Calculated properties

crystal & symmetry & theory & remark & volume [Å³/atom] & measured \\
\hline
BaZnO2 & P3121 & r2SCAN+rVV10 & - & 16.6 & volume = 17.00 Å³/atom (diffraction) \\
Sn$_2$CdHgSe$_4$ & Pm & HSE06+D3 & doubtful: two programs disagree under rev-vdW-DF2 & 30.8 & - \\
Ag$_3$Hg$_2$In$_3$Se$_8$ & P$\bar{4}$ & HSE & - & 28.6 & - \\
Ta$_2$NbSe$_3$ & R32 & MS-PBEl & - & 17.4 & - \\
BeCu3Se2Te2 & C2 & GGA-PBEsol & - & 21.2 & - \\
In$_3$GaPAs$_3$ & Cm & HSE & - & 26.3 & - \\
Mo$_2$Co$_3$NiSi$_6$ & Pm & GGA-PBEsol & - & 13.3 & - \\
CaCu$_2$Ge & P6$_3$/mmc & PET-MAD-S 1.6 (machine-learned potential) & - & 18.5 & - \\
ErSF & P4/nmm & r²SCAN & not the ground state & 16.0 & volume = 15.94 Å³/atom (diffraction) \\
ordered Cd$_{0.6}$Zn$_{0.4}$Se & Cm & Stillinger-Weber (force field) & - & 25.6 & - \\
L12 TaCo$_3$ & Pm$\bar{3}$m & MACE-MPA-0 (machine-learned potential) & - & 12.2 & volume = 12.36 Å³/atom (diffraction) \\
TaAu4 & I4/mmm & GGA-PBEsol & doubtful: it relaxed to a cell whose proportions differ from the given one's by over 8% & 17.0 & - \\
ordered Ga$_{0.6}$Al$_{0.4}$P & Imm2 & r²SCAN & - & 20.4 & - \\
Cd2MgS3 & Cc & HSE & - & 24.5 & - \\
Ba$_2$FeBiO$_6$ & Fm$\bar{3}$m & GGA-PBEsol & not the ground state & 14.0 & - \\
W$_2$Mo & Cmcm & PET-OMat-S (machine-learned potential) & - & 16.0 & - \\
TiNb$_2$Ga$_3$ & P2/m & GGA-PBEsol & - & 15.7 & - \\
MgZnHfO$_4$ & Cm & r²SCAN & - & 12.8 & - \\
Lu$_2$Cu$_2$Co$_2$AsP$_3$ & C2 & r²SCAN & - & 14.2 & - \\
SrMg$_2$PtSi & I4mm & PET-OMat-S (machine-learned potential) & - & 22.5 & - \\
Pt6Al5In3Si & R3 & GGA-PBEsol & - & 17.0 & - \\
cubic niobium stannide & - & PET-OMat-S (machine-learned potential) & - & 18.9 & volume = 18.42 Å³/atom (diffraction) \\
Cd4AlGa3Bi4Te4 & R3m & GGA-PBEsol & - & 32.7 & - \\
Mn$_3$PtNi$_4$ & Cmmm & r2SCAN+rVV10 & - & 12.3 & - \\
BaSrOsRhO6 & R3 & r²SCAN & - & 12.8 & - \\
Pd$_3$In$_4$ & C2/m & r²SCAN & - & 21.1 & - \\
VRhMn2Se8 & P-1 & rev-vdW-DF2 & - & 20.0 & - \\
Al$_2$Se$_3$ (dialuminum triselenide) & Imm2 & r²SCAN & - & 25.3 & Al2Se3 (Cc): volume = 24.63 Å³/atom (diffraction) \\
AuCu$_2$Zn & I$\bar{4}$m2 & r²SCAN & - & 13.5 & - \\
CsTl$_2$NbTe$_4$ & I$\bar{4}$2m & PET-OMat-S (machine-learned potential) & - & 42.0 & - \\
ZrPtNi$_2$Pd$_2$ & Imm2 & DFT-LDA & - & 13.9 & - \\
Mn$_2$Fe$_4$MgZnN$_2$ & I4/mmm & r2SCAN+rVV10 & - & 11.6 & - \\